First-principles data

PBE+D3(BJ) predicts that ordered In0.25Ga0.75Se0.75S0.25 [P3m1, No. 156] (+1.5% (0001) biaxial strain) has an a of 3.850 Å, a lattice constant c of 15.79 Å, a density ρ of 4.860 g/cm3, a mean NN distance of 2.507 Å, a shortest Ga–neighbor distance in the first coordination shell of 2.427 Å and a longest Ga bond length in the first coordination shell of 2.613 Å.
GGA-PBEsol predicts that NbWMo [P3m1, No. 156] has an a of 4.484 Å, a lattice constant c of 2.761 Å, a density ρ of 12.87 g/cm3, a mean NN distance of 2.741 Å, a shortest Mo–neighbor distance in the first coordination shell of 2.740 Å and a longest Mo bond length in the first coordination shell of 2.761 Å.
r²SCAN predicts that CdSnGe2O7 [C2, No. 5] ([100] axis strained uniaxially by +1%) has an a of 6.981 Å, a b lattice parameter of 8.641 Å, a lattice constant c of 4.849 Å, a density ρ of 5.671 g/cm3, a mean NN distance of 1.817 Å and a shortest O–neighbor distance in the first coordination shell of 1.739 Å.
rev-vdW-DF2 gives MnPS3 [C2/m] (+2.4% biaxial strain in the (001) plane) an a of 6.137 Å, a b lattice parameter of 10.64 Å, a lattice constant c of 6.648 Å, a density ρ of 2.922 g/cm3, a mean NN distance of 2.165 Å and a shortest P–neighbor distance in the first coordination shell of 2.055 Å. Experimentally, MnPS3 (C2/m) has a = 6.077, b = 10.524, c = 6.796 Å (on the paper's own axes).
GGA-PBE gives ordered In0.25Ga0.125Al0.625N [P3m1, No. 156] (-0.8% (0001) biaxial strain) an a of 3.216 Å, a lattice constant c of 21.28 Å, a density ρ of 4.761 g/cm3, a mean NN distance of 1.930 Å, a shortest Ga–neighbor distance in the first coordination shell of 1.943 Å and a longest Ga bond length in the first coordination shell of 1.971 Å.
r²SCAN gives Au3Cu3Sn5Bi [P3m1, No. 156] (+1.6% (0001) biaxial strain) an a of 4.366 Å, a lattice constant c of 15.79 Å, a density ρ of 10.09 g/cm3, a mean NN distance of 2.698 Å, a shortest Bi–neighbor distance in the first coordination shell of 2.823 Å and a longest Bi bond length in the first coordination shell of 2.823 Å.
GGA-PBEsol predicts that YInN2 [P4/mmm, No. 123] (+1% (001) biaxial strain) has an a of 3.406 Å, a lattice constant c of 4.739 Å, a density ρ of 6.999 g/cm3, a mean NN distance of 2.370 Å, a shortest N–neighbor distance in the first coordination shell of 2.370 Å and a longest N bond length in the first coordination shell of 2.408 Å.
GGA-PBEsol predicts that Ga4SeS3 [Pm] (remark: doubtful) has an a of 5.320 Å.
GGA-PBE gives AuIn4 [Ccce, No. 68] (+1.5% (001) biaxial strain) an a of 6.523 Å, a b lattice parameter of 12.57 Å, a lattice constant c of 6.437 Å, a density ρ of 8.255 g/cm3, a mean NN distance of 2.906 Å and a shortest Au–neighbor distance in the first coordination shell of 2.906 Å.
GGA-PBEsol gives 10H-zinc(II) sulfide an a of 3.785 Å, a lattice constant c of 30.94 Å, a density ρ of 4.215 g/cm3, a mean NN distance of 2.318 Å, a shortest S–neighbor distance in the first coordination shell of 2.318 Å and a longest S bond length in the first coordination shell of 2.323 Å. In experiments on ZnS (P63mc), a = 3.824, c = 31.2 Å (wurtzite 10H). In experiments on ZnS (wurtzite 2H, P63mc), the density is 4.089 g/cm³ (X-ray density).
GGA-PBEsol predicts that ordered Ga0.5Al0.5N [P4/mmm, No. 123] has an a of 2.927 Å, a lattice constant c of 4.143 Å, a density ρ of 5.834 g/cm3, a mean NN distance of 2.070 Å, a shortest N–neighbor distance in the first coordination shell of 2.070 Å and a longest N bond length in the first coordination shell of 2.071 Å.
GGA-PBE gives Ge6SSe2Te3 [C2] (-1% biaxial strain in the (001) plane) an a of 7.018 Å, a b lattice parameter of 12.82 Å, a lattice constant c of 7.139 Å, a density ρ of 5.559 g/cm3, a mean NN distance of 2.671 Å and a shortest Ge–neighbor distance in the first coordination shell of 2.480 Å.
GGA-PBEsol gives ordered Ge0.1Si0.9 [Cm, No. 8] an a of 12.81 Å, a b lattice parameter of 3.868 Å, a lattice constant c of 9.457 Å, a density ρ of 2.651 g/cm3, a mean NN distance of 2.358 Å and a conventional unit cell angle β of 119.5 deg.
GGA-PBE predicts that Ta3Ge2Si4 [C2] has an a of 4.875 Å, a b lattice parameter of 8.442 Å, a lattice constant c of 6.664 Å, a density ρ of 9.694 g/cm3, a mean NN distance of 2.598 Å and a conventional unit cell angle β of 90.10 deg.
PBE+U predicts that Ag4MnAuO5 [Cmcm, No. 63] has an a of 10.62 Å, a b lattice parameter of 5.905 Å and a lattice constant c of 10.41 Å.
GGA-PBEsol gives Hf2TiNbN4 [Cmmm] an a of 6.250 Å, a b lattice parameter of 8.802 Å, a lattice constant c of 3.101 Å, a density ρ of 10.78 g/cm3, a mean NN distance of 2.178 Å and a shortest N–neighbor distance in the first coordination shell of 2.153 Å.
GGA-PBE predicts that LaYRu6Sn4 [P6/mmm] has an a of 5.775 Å, a lattice constant c of 8.335 Å, a density ρ of 9.031 g/cm3 and a mean NN distance of 2.777 Å.
GGA-PBE predicts that lanthanum lutetium oxide (LaLuO3) [R-3c, No. 167] has an a of 5.962 Å, a lattice constant c of 14.44 Å, a density ρ of 8.111 g/cm3 and a mean NN distance of 2.225 Å.
GGA-PBE gives Ag2In [Pmm2, No. 25] an a of 3.129 Å, a b lattice parameter of 4.810 Å, a lattice constant c of 16.11 Å, a density ρ of 9.054 g/cm3, a mean NN distance of 2.953 Å and a shortest In–neighbor distance in the first coordination shell of 2.928 Å.
GGA-PBE gives ordered PbS0.5Se0.5 [R-3m, No. 166] ([1-100] axis strained uniaxially by -1.5%) an a of 4.277 Å, a lattice constant c of 21.30 Å, a density ρ of 7.688 g/cm3, a mean NN distance of 3.022 Å, a shortest Pb–neighbor distance in the first coordination shell of 3.001 Å and a longest Pb bond length in the first coordination shell of 3.093 Å.
GGA-PBEsol predicts that Cd5Zn2S7 [R3m, No. 160] has an a of 4.017 Å, a lattice constant c of 69.58 Å, a density ρ of 4.699 g/cm3 and a mean NN distance of 2.435 Å.
GGA-PBE predicts that WMoSiN [Pmm2, No. 25] has an a of 2.809 Å, a b lattice parameter of 2.985 Å, a lattice constant c of 6.161 Å, a density ρ of 10.35 g/cm3 and a mean NN distance of 2.275 Å.
GGA-PBE gives ordered Ga0.5Al0.5Sb0.75As0.25 [R3m, No. 160] an a of 4.335 Å, a lattice constant c of 42.01 Å, a density ρ of 4.617 g/cm3, a mean NN distance of 2.615 Å, a shortest Ga–neighbor distance in the first coordination shell of 2.500 Å and a longest Ga bond length in the first coordination shell of 2.680 Å.
GGA-PBEsol predicts that ordered Si1.5Ge0.5C [P3m1, No. 156] has an a of 3.051 Å, a lattice constant c of 19.31 Å, a density ρ of 3.858 g/cm3, a mean NN distance of 2.057 Å, a shortest Ge–neighbor distance in the first coordination shell of 2.471 Å and a longest Ge bond length in the first coordination shell of 3.051 Å.